Simulation summary

With r2SCAN+rVV10, we obtain for SnScAgSe₂S₂ in Imma, no. 74 a V/N of 23.5 Å³ per atom.

Calculations on InSbO₄ in I4₁md, no. 109 with DFT-r2SCAN yield a V/N of 12.3 Å³ per atom.

Calculations on Li₂Ge₂O₅ in Ccc2, no. 37 with r2SCAN+rVV10 yield a V/N of 12.4 Å³ per atom.

With DFT-r2SCAN, we obtain for changchengite (IrBiS) a V/N of 19.7 Å³ per atom.

Calculations on intermetallic YPdIn₂ in Cmcm, no. 63 with DFT-r2SCAN yield a V/N of 22.0 Å³ per atom.

Calculations on orthorhombic-I ZrO₂ in Pbca, no. 61 with DFT-r2SCAN yield a V/N of 11.3 Å³ per atom. Experiment gives ZrO2 (P21/c) a volume of 11.72 Å³/atom (diffraction).

With DFT-r2SCAN, we obtain for AlMgNaB₂₆C₆N₂₀ in P3, no. 143 a V/N of 9.7 Å³ per atom.

With DFT-PBEsol, we obtain for KY4Th3As6Te2 in R-3m a V/N of 27.0 Å³ per atom.

Calculations on Rb₆Cs₂H₃O in R3̄m, no. 166 with r2SCAN+rVV10 yield a V/N of 43.5 Å³ per atom.

With DFT-r2SCAN, we obtain for Ti₄GeN₃ in R3̄m, no. 166 a V/N of 11.2 Å³ per atom.

With DFT-r2SCAN, we obtain for Sn₁₆TcGe₈Si₇ in P4̄, no. 81 a V/N of 28.1 Å³ per atom.

Calculations on the tin tantalum oxide Sn₂Ta₂O₇ in C2/c, no. 15 with r2SCAN+rVV10 yield a V/N of 13.7 Å³ per atom. In the lab, Sn2Ta2O7 (Fd-3m) shows a volume of 13.04 Å³/atom (diffraction).

With DFT-r2SCAN, we obtain for the ruthenium aluminum silicide Ru₂Al₂Si in I4mm, no. 107 a V/N of 13.2 Å³ per atom.

With DFT-r2SCAN, we obtain for Ac3AlSe6 in Cmc21 a V/N of 32.2 Å³ per atom.

Calculations on Hf2Zr4Ru5Pt2 in P4/m with DFT-r2SCAN yield a V/N of 17.4 Å³ per atom.

With DFT-HSE06, we obtain for β-Zr₂N₂S a V/N of 14.4 Å³ per atom. Experimentally, it has a volume of 14.47 Å³/atom (diffraction).

Calculations on SrCa2Al2N4 in Cc with DFT-r2SCAN yield a V/N of 13.9 Å³ per atom.

With DFT-PBEsol, we obtain for LaYGe2 in Pmn21 a V/N of 24.0 Å³ per atom.

With r2SCAN+rVV10, we obtain for intermetallic Sr₁₈AgAu₃₂ in Pmm2, no. 25 a V/N of 25.6 Å³ per atom.

Calculations on As₂Te₃ in P2₁/c, no. 14 with HSE06+D3 yield a V/N of 27.3 Å³ per atom. As measured, As2Te3 (C2/m) has a volume of 28.47 Å³/atom (diffraction).

Calculations on Ni₃Ge₂Si in P2₁/c, no. 14 with DFT-PBEsol yield a V/N of 12.7 Å³ per atom.

Calculations on Sn₂P₂Se₆ in R3̄, no. 148 with DFT-r2SCAN yield a V/N of 28.9 Å³ per atom. When Sn2P2Se6 (P21/c) is measured, the volume is 25.25 Å³/atom (diffraction).

Calculations on the titanium tin oxide Ti₃Sn₉O₁₆ in C222, no. 21 with DFT-r2SCAN yield a V/N of 15.7 Å³ per atom.

With DFT-r2SCAN, we obtain for Zn₃RhThSr₂K in P3m1, no. 156 a V/N of 33.6 Å³ per atom.